Simulation summary

Compound	Symmetry	Case	Theory	Calculated minimum vertical band gap [eV]	experiment
monoclinic ordered WS₁.₇₅Se₀.₂₅	Pm	-	HSE06@PBE	1.853	-
trigonal ScGe₂SbSe₅	P3m1	uniaxially strained by +1.5% along [1-100]	LDA	0.603	-
cubic SrZrO₃	-	-	PBEsol	3.564	-
Hf2ZrS6	C2/m	+0.5% biaxial strain in the (001) plane	PBE+D3(BJ)	0.999	-
hexagonal SiO₂	P6₃22	(10-10) in-plane biaxial strain of +2.4%, no out-of-plane cell relaxation	WC	5.440	unstrained SiO2 (P42/mnm): optical gap 8.75 eV (single crystal, 290 K, optical absorption threshold)
trigonal Cd₃SeTe₂	P3m1	P3m1 ordering, 33% unlike pairs	HSE06@PBE	1.010	-
trigonal Lu₂Ge₂O₅	P-3m1	at 4 gigapascals	PBEsol	0.745	-
orthorhombic Li₂TaNbO₆	Amm2	(100)-plane biaxial strain: +0.75%	PBEsol	3.454	-
monoclinic Sc₂Al₃B₃N₈	Pm	-	HSE06	3.530	-
antifluorite Li₂S	Fm-3m	-	HSE06@PBE	5.255	-
sulvanite-type Cu₃NbSe₄	-	-	PBE	1.811	smallest direct gap 2.45 eV (powder, optical absorption)
tetragonal SrCaZrTiO₆	P-42c	uniaxially strained by +1% along [001]	HSE06	4.433	-